Ti2Ir4Ni2B (space group I4/mmm, no. 139) by MACE-MPA-0 (machine-learned potential) -> atomic volume 13 Å³ per atom
Cs2LiBiCl6 (space group Fm-3m, no. 225) by PET-OMAD-S (machine-learned potential) -> atomic volume 29 Å³ per atom
YRu (space group Pm-3m, no. 221) by HSE -> atomic volume 19 Å³ per atom
SiI3 (hexaiododisilane) (space group R-3, no. 148) by rev-vdW-DF2 -> atomic volume 41 Å³ per atom [expt.: volume = 40.90 Å³/atom (173 K, diffraction)]
Li2SiO3 (lithium metasilicate) (space group Cmc21, no. 36), uniaxial strain ε = +2.4% along [010] by AM05 -> atomic volume 10 Å³ per atom [expt.: unstrained Li2SiO3 (Cmc21): volume = 9.84 Å³/atom (diffraction)]
NaICl2 (space group P63/mmc, no. 194) by HSE -> atomic volume 33 Å³ per atom
ε-Cu3Sn (space group Pmmn, no. 59) by BEEF-vdW -> atomic volume 15 Å³ per atom [expt.: volume = 14.05 Å³/atom (diffraction)]
CdPtSn (space group F-43m) by SCAN+rVV10 -> atomic volume 21 Å³ per atom
NiRh2Ti3 (space group P-3m1, no. 164) by GGA-PBEsol -> atomic volume 14 Å³ per atom
PtCuAl2 (space group Cmme, no. 67) by r²SCAN -> atomic volume 14 Å³ per atom
NdNi4Cu (space group Cmmm, no. 65), under biaxial strain of +1.5% in the (001) plane by GGA-PBEsol -> atomic volume 14 Å³ per atom
C6H12N2O8 (space group P-1, no. 2) by HSE06+D3 -> atomic volume 9 Å³ per atom [expt.: volume = 8.99 Å³/atom (120 K, diffraction)]
MgV2S4 (space group Pnnm, no. 58) by GGA-PBEsol -> atomic volume 16 Å³ per atom
Zr4PbSiN2 (space group P2/m) by GGA-PBEsol -> atomic volume 17 Å³ per atom
Au3Cu7 (space group C2/m), +1.2% uniaxial strain along [100] by GGA-PBEsol -> atomic volume 13 Å³ per atom
TiVMoGa4 (space group I-4m2) by LDA+SOC -> atomic volume 15 Å³ per atom
Fe5Si (space group P4/mmm, no. 123) by r²SCAN -> atomic volume 12 Å³ per atom
LuNiC2 (space group P4/nmm, no. 129) by GGA-PBEsol -> atomic volume 11 Å³ per atom
Au4B (space group R-3m, no. 166) by PET-OMat-S (machine-learned potential) -> atomic volume 17 Å³ per atom
MnFe5Pd2 (space group Pmmm, no. 47), under biaxial strain of -1% in the (001) plane by SevenNet-0 (machine-learned potential) (remark: doubtful: it relaxed to a cell whose proportions differ from the given one's by over 8%) -> atomic volume 13 Å³ per atom
Ca3Ag2In (space group P4/mmm, no. 123) by HSE -> atomic volume 27 Å³ per atom
Cu6Ga2BiSb (space group P-6m2, no. 187) by r²SCAN -> atomic volume 17 Å³ per atom
Ga6Al2Se5S3 (space group P3m1, no. 156), under biaxial strain of +1.5% in the (0001) plane by HSE06+D3 -> atomic volume 25 Å³ per atom
PtNi7Ge4 (space group P-3m1, no. 164) by HSE -> atomic volume 12 Å³ per atom